Calculated properties

crystal, space group, case, method, calculated E_g [eV], observed
MnTcF₆, Fm3̄m, AFM stacking of FM (001) layers, PBEsol, 1.1, -
InGaS₃, Cmc2₁, +1% axial strain in the [001] direction, HSE12, 3.1, unstrained InGaS3 (P61): band gap = 2.73 eV (imaging spectroscopic ellipsometry)
TaMoRu₃Co₃, P4̄m2, "+0.75% shear, axes [100] and [001]", PBEsol, 0.0, -
Sn5C, Fmmm, -, optB88-vdW, 0.0, -
La₂Sc₂In₂O, I4/mmm, -, PBEsol, 0.0, -
Al₅As₄Bi, I4̄, -, GW (G₀W₀@r2SCAN), 2.0, -
MnRuNi₂Al₄, P4/mmm, -, HISS, 0.0, -
Ta2TiSiC4, P3m1, -, PBEsol, 0.0, -